Q: What does r2SCAN+rVV10 give for Tl4ICl3 (Cmmm)?
A: The average volume per atom is 34.6 Å^3/atom.

Q: What does r2SCAN give for monoclinic Zn2Au5Sr5 (C2/m)?
A: The average volume per atom is 27.3 Å^3/atom.

Q: What does r2SCAN give for monoclinic Pd2IrLa4 (C2/m)?
A: The average volume per atom is 28.7 Å^3/atom.

Q: What does r2SCAN+rVV10 give for monoclinic Sn6As2Te3S (C2/m)?
A: The average volume per atom is 27.3 Å^3/atom.

Task: estimate the r2SCAN result for orthorhombic IrFe3Hf4 (Pmmm).
Answer: average volume per atom 16.1 Å^3/atom

Task: estimate the r2SCAN+rVV10 result for monoclinic ScTl2P2S7 (C2).
Answer: average volume per atom 24.1 Å^3/atom

Task: estimate the r2SCAN result for monoclinic VCrLi2S4 (C2/m).
Answer: average volume per atom 15.8 Å^3/atom

Q: What does r2SCAN give for rhombohedral GaCuCo2Sc4 (R-3m)?
A: The average volume per atom is 16.9 Å^3/atom.

Q: What does r2SCAN+rVV10 give for monoclinic C10H18CaCl2F2N2O4 (P21)?
A: The average volume per atom is 10.7 Å^3/atom.

Q: What does r2SCAN+U give for orthorhombic CrAgF4 (Pmna)?
A: The average volume per atom is 13.2 Å^3/atom.

Q: What does r2SCAN give for rhombohedral Al2Au4MgY (R-3m)?
A: The average volume per atom is 18.5 Å^3/atom.

Q: What does r2SCAN+U give for Ag7V16O40 (Cm)?
A: The average volume per atom is 12.2 Å^3/atom.

Task: estimate the r2SCAN result for NiIrCuAl (F-43m).
Answer: average volume per atom 12.3 Å^3/atom

Measurements on C6H5Cl2NO (P21/c) find a volume of 12.05 Å³/atom (173 K, diffraction).
Task: estimate the r2SCAN+rVV10 result for monoclinic C6H5Cl2NO (P21/c).
Answer: average volume per atom 11.5 Å^3/atom

Q: What does r2SCAN give for orthorhombic RhCdKF6 (Imma)?
A: The average volume per atom is 16.9 Å^3/atom.

Q: What does r2SCAN give for orthorhombic IrTa2Ti (Ama2)?
A: The average volume per atom is 16.5 Å^3/atom.

Q: What does r2SCAN give for tetragonal InIrLa5 (P4/mmm)?
A: The average volume per atom is 31.2 Å^3/atom.

Task: estimate the r2SCAN+U result for triclinic WScMg2O6 (P1).
Answer: average volume per atom 10.9 Å^3/atom

Task: estimate the r2SCAN result for orthorhombic Cu2RhHf3 (Cmmm).
Answer: average volume per atom 16.9 Å^3/atom

Q: What does r2SCAN give for monoclinic RuBiO4 (Pc)?
A: The average volume per atom is 12.6 Å^3/atom.

Task: estimate the r2SCAN+rVV10 result for monoclinic Sn2Al2Se5 (C2/m).
Answer: average volume per atom 29.1 Å^3/atom

Q: What does r2SCAN give for orthorhombic Au5Ba6 (Immm)?
A: The average volume per atom is 34.6 Å^3/atom.

Task: estimate the r2SCAN result for orthorhombic AlTa5 (Cmmm).
Answer: average volume per atom 17.6 Å^3/atom

Q: What does r2SCAN+U+rVV10 give for triclinic FeMn5MgO12 (P1)?
A: The average volume per atom is 10.7 Å^3/atom.